Simulation summary

GeHfO3 [P4mm] by sX-LDA => calculated E_g^dir 3.433 eV, 50th-percentile optical transition energy 7.595 eV
chalcopyrite GaCuS₂ by r²SCAN => calculated E_g^dir 1.256 eV; vs experiment: band gap 2.43 eV (chalcopyrite)